Computed values

Calculations on the (110) surface of Li2CdSb [Fm-3m] (7.1 Å film) with r²SCAN yield an electron work function of 3.89 eV. With HSE, we obtain for the (100) face of SrCuSF [No. 129] (5.8 Å film) a computed lowest direct bandgap of 2.235 eV. Measurements on bulk SrCuSF (P4/nmm) find a band gap of 3.1 eV. With HSE, we obtain for mercury zinc telluride (Hg3Zn2Te5) [No. 5] a computed bandgap energy of 0.72 eV. With MACE-MPA-0 (machine-learned potential), we obtain for neutral antisite W on the Fe sublattice in intermetallic V2WFe [No. 225] (32-atom cell, from the pure elements) a ΔE_f of 0.18 eV. Calculations on Sn replacing In in intermetallic Cu4In [No. 15] (1 in 6) with LDA (remark: doubtful: it includes the strain energy of another functional's geometry) yield a ΔE_sub of 0.20 eV. Calculations on the (010) face of magnesium rhodium nickel antimonide (Mg2RhNiSb2) [No. 72] (12.4 Å film) with r²SCAN yield a mean NN distance of 2.652 Å, a slab thickness between the outermost nuclei of 9.516 Å and a shortest interatomic distance of 2.599 Å. With r2SCAN+rVV10, we obtain for a neutral Pd vacancy in Co2PdNi [I-4m2] (32-atom cell, from the pure elements) a ΔE_f of 1.92 eV. Calculations on Mg replacing Al in copper indium aluminum oxide (Cu2InAlO4) [No. 44] (1 in 4) with r2SCAN+rVV10 yield a total spin magnetic moment of the cell of 1 μ_B and a largest local magnetic moment (spin contribution) of 0.138 μ_B. With LDA, we obtain for Cs3AlGa2Bi3H3 [No. 146] a Debye temperature (elastic) of 184.2 K. Calculations on niobium tin sulfide (NbSn3S8) [No. 10] with HSE06+D3(BJ) yield a computed bandgap energy of 0.00 eV. Calculations on NaTi2TaO6 [R-3] with N12 yield a cell volume per atom of 11.7 Å³/atom. With GGA-PBEsol, we obtain for intermetallic NbW5Mo4 [No. 123] a cell volume per atom of 15.7 Å³/atom. Calculations on P replacing O (next to 1 Nb) in lithium tantalum niobium oxide (Li2TaNbO6) [No. 25] (1 in 18) with GGA-PBEsol (remark: doubtful) yield a total spin magnetic moment of the cell of 0.500 μ_B and a largest local magnetic moment (spin contribution) of 0.202 μ_B. Calculations on the (001) face of scandium chromium telluride (ScCr2Te4) [No. 12] (12.2 Å film) with HSE12s yield an electronic DOS in a window of about ±0.2 eV centered on the Fermi energy of 0.186 states/eV per atom, a spin polarization around the Fermi energy of 95.73 % and a largest local magnetic moment (spin contribution) of 3.814 μ_B. Calculations on Ga replacing Zn in beryllium zinc sulfide (BeZnS2) [No. 122] (1 in 8) with r²SCAN (remark: doubtful) yield a total spin magnetic moment of the cell of 0.108 μ_B and a largest local magnetic moment (spin contribution) of 0.036 μ_B. With r²SCAN, we obtain for the (11-20) surface of GdPtP [P-6m2] (6.2 Å film) (remark: doubtful: it includes the strain energy of another functional's geometry) a specific surface energy of 1.47 J/m^2. Calculations on Sn replacing Sb (site 2 of 2) in Ga2Al3P3Sb2 [No. 8] (1 in 6) with r²SCAN yield a cell parameter a of 13.54 Å, a length of lattice vector b of 3.990 Å, a lattice parameter c of 9.991 Å, an average of the 4 shortest interatomic distances from the doping site of 2.619 Å and a per-atom volume change ΔV/V_0 of -0.172 %. Calculations on the (10-10) surface of La2Pd6Al [P-3m1] (5.0 Å film) with HSE yield an electron work function of 3.57 eV. Calculations on a neutral Ni-on-Nb antisite (site 2 of 2) in Nb3Ni5Sb5 [C2] (26-atom cell) with rev-vdW-DF2 (remark: doubtful) yield a total spin magnetic moment of the cell of 0.446 μ_B and a largest local magnetic moment (spin contribution) of 0.178 μ_B. Calculations on the (100) face of intermetallic RhCu5 [No. 65] (5.5 Å film) with HSE yield a computed bandgap energy of 0.00 eV. Calculations on the (100) face of hafnium ruthenium platinum silicide (HfRuPtSi2) [No. 119] (5.9 Å film) with r²SCAN yield an electronic DOS in a window of about ±0.2 eV centered on the Fermi energy of 0.658 states/eV per atom. Calculations on the (110) face of B2 KF (9.0 Å film) with HSE yield an electron affinity of 0.57 eV. Calculations on a thin (11-20)-oriented layer of hafnium titanium phosphide (Hf3TiP4) (about 7 Å thick, with As for the outermost P) with HSE yield an electronic DOS in a window of about ±0.2 eV centered on the Fermi energy of 0.424 states/eV per atom. With r2SCAN+SOC, we obtain for intermetallic MgSc2Hf [No. 123] (remark: doubtful: it includes the strain energy of another functional's geometry) an E_form of -0.04 eV/atom.